{"compound": "Zn2SSe", "space_group": "I-42m", "method": "GGA-PBEsol", "crystal density [g cm⁻³]": 4.832, "nearest-neighbor distance averaged over all atoms [Å]": 2.356, "a [Å]": 5.500, "c-axis length [Å]": 21.97}
{"compound": "SbTaBi2Br2", "space_group": "P-6m2", "system": "on the lattice of SbTaBi2Cl2", "method": "PBE+D3(BJ)", "nearest-neighbor distance averaged over all atoms [Å]": 2.998, "average nearest-neighbor distance at the 3-coordinate Br site [Å]": 2.979}
{"compound": "delafossite CuInO₂", "space_group": "R3̄m, No. 166", "system": "(112̄0) in-plane biaxial strain of -1.6%", "method": "GGA-PBEsol", "calculated electronic band gap [eV]": 0.48}
{"compound": "ZrSSe", "space_group": "P3m1, No. 156", "method": "HSE06+D3(BJ)", "calculated electronic band gap [eV]": 1.06, "experiment": "ZrSSe (alloy, P-3m1): band gap 1.32 eV (optical absorption)"}